At the DFT (LDA) level, BaZnInGa₂ [Imm2, no. 44] (remark: doubtful: it includes the strain energy of another functional's geometry) shows a formation energy of -0.4 eV/atom.
At the DFT (LDA) level, the (101) surface of Mg5Zn4Al4 [I4/m] (3.8 Å film) shows a work function of 3.8 eV.
According to DFT-r2SCAN, a neutral La-on-Al antisite (next to 12 Al, 1 La and 1 Rh) in LaRhAl11 [P-1] (26-atom cell) has a density of states within about 0.4 eV of the Fermi level of 0.399 states/eV per atom.
At the DFT-PBEsol level, In_Ni⁰ in InNiSn [F-43m, no. 216] (24-atom host supercell) shows a density of states within about 0.4 eV of the Fermi level of 0.355 states/eV per atom.
At the DFT-r2SCAN level, HfPt₇(100) [I4/mmm, no. 139] (film thickness 3.9 Å) shows a mean distance to the nearest neighbour of 2.691 Å, a distance between the film's outermost nuclei of 1.984 Å and a shortest distance between two atoms of 2.678 Å.
According to LAK, MgScCrS4 [Imma] has a largest spin moment on one atom of 3.014 μB.
At the r2SCAN+rVV10 level, a neutral Cu interstitial in BeCdZn2S4 [R3m] (32-atom cell) (remark: doubtful) shows a net spin moment of the cell of 0.259 μB and a largest spin moment on one atom of 0.024 μB.
At the DFT-PBEsol level, Ge_Sb in ordered In₀.₂₅Ga₀.₇₅P₀.₇₅Sb₀.₂₅ [Pmm2, no. 25] (1 of 4 replaced) shows a density of states within about 0.4 eV of the Fermi level of 0.066 states/eV per atom.
According to rVV10, PtSSe [C2/m, no. 12] has a volume of 21 Å³/atom.
At the DFT-PBEsol level, ordered Cu₂Sn₀.₅Si₀.₅SeTe₂ [Cm, no. 8] shows a volume of 25 Å³/atom.
According to rMS-RPBEl, CaPtAs [P-6m2, no. 187] (remark: doubtful) has a density of states within about 0.4 eV of the Fermi level of 0.411 states/eV per atom.
At the DFT-r2SCAN level, V_Pt⁰ (4-fold site) in Ca₂Pt₃AlGe₄ [P-4m2, no. 115] (30-atom host supercell) shows a mean outward shift of the defect site's first shell of neighbours of 0.013 Å and a largest shift of a host atom of 0.134 Å.
According to DFT-HSE06, the (10-10) surface of Hf3Au2CuAl3 [P-62m] (17.5 Å film) has a work function of 4.1 eV.
At the DFT (LDA) level, the (100) surface of Ta3NbV [C2/m] (13.2 Å film) (remark: doubtful: it includes the strain energy of another functional's geometry) shows a surface energy of 3.1 J/m2.
At the DFT-r2SCAN level, beta-diniobium carbide(10-10) (film thickness 10.9 Å) shows a surface energy of 3.1 J/m2.
According to HISS, VW₅Mo₆(001) [Immm, no. 71] (film thickness 6.6 Å) (remark: doubtful: it includes the strain energy of another functional's geometry) has a surface energy of 3.9 J/m2.
According to DFT-PBEsol, V_C⁰ in Zr₃NbC₂N₂ [P-6m2, no. 187] (32-atom host supercell) has a density of states within about 0.4 eV of the Fermi level of 0.312 states/eV per atom.
At the DFT-HSE06 level, v_Pd⁰ (next to 8 Pd and 4 Sb) in VPd₆Sb [P4/mmm, no. 123] (32 atoms per supercell, pure elements as reference) (remark: doubtful: it includes the strain energy of another functional's geometry) shows a formation energy of 1.2 eV.
At the DFT-r2SCAN level, V_W⁰ (site 2 of 3) in tungsten diselenide [P-6m2, no. 187] (36-atom supercell, Se-rich conditions) (remark: doubtful: it includes the strain energy of another functional's geometry) shows a formation energy of 3.2 eV.
According to r2SCAN+rVV10, Ca substituting for Na in NaSc2BiO6 [R3] (1 in 4) (remark: doubtful: the moment doesn't fit the electron count, so bands are partly filled on this k-mesh) has a net spin moment of the cell of 0.847 μB and a largest spin moment on one atom of 0.050 μB.
According to DFT-PBEsol, a (110) film of CoV (about 10 Å thick) has a net magnetic moment of 0.6 μB/atom.
At the r2SCAN+SOC level, the (100) surface of YRh2Ga2 [P4/nmm] (4.2 Å film) (remark: doubtful) shows a density of states within about 0.2 eV of the Fermi level of 0.577 states/eV per atom.
At the DFT-r2SCAN level, Ti_Sc in Sc₄C₃ [I-43d, no. 220] (1 of 32 replaced) shows a substitution energy of 0.5 eV.
According to DFT-r2SCAN, O_C (4-fold site) in Zr₂Al₂Si₂C₅ [R-3m, no. 166] (1 of 15 replaced) has a density of states within about 0.4 eV of the Fermi level of 0.147 states/eV per atom.
At the optB86b-vdW level, barium indate [C2/m, no. 12] shows a theoretical band gap of 1.8 eV. When Ba2In2O5 (Ima2) is measured, the optical gap is 2.94 eV (at an unstated temperature, by diffuse reflectance spectroscopy, on a polycrystal).
At the DFT-PBEsol level, Ti₄Fe₅Ga [P4/mmm, no. 123] shows a theoretical band gap of 0.0 eV.
At the DFT-r2SCAN level, V_Y⁰ in YCoGe [P4/nmm, no. 129] (24-atom host supercell) shows a mean outward shift of the defect site's first shell of neighbours of -0.013 Å and a largest shift of a host atom of 0.118 Å.
At the DFT-PBEsol level, P_O in wurtzite beryllium oxide [P6₃mc, no. 186] (6.25% P-doped) shows a net spin moment of the cell of 1 μB and a largest spin moment on one atom of 0.296 μB.
According to DFT-r2SCAN, CaPdAl2Si [Fmm2] has a theoretical band gap of 0.0 eV.
At the N12 level, a neutral In vacancy in Pd8In2Bi [P4/mmm] (33-atom cell, from the pure elements) (remark: doubtful: it includes the strain energy of another functional's geometry) shows a formation energy of 3.9 eV.
According to MS0, ordered In₀.₆Al₀.₄P(100) [C2, no. 5] (film thickness 18.1 Å) has a theoretical smallest direct gap of 1.081 eV. When In0.6Al0.4P (alloy, P63mc) is measured, the band gap is 2.23 eV (nanostructure, 300 K, photoluminescence).
At the r2SCAN+D3(BJ) level, a sheet of TeSe2 [C2/m] (2 layers) shows a mean electron effective mass of 0.27 m_e.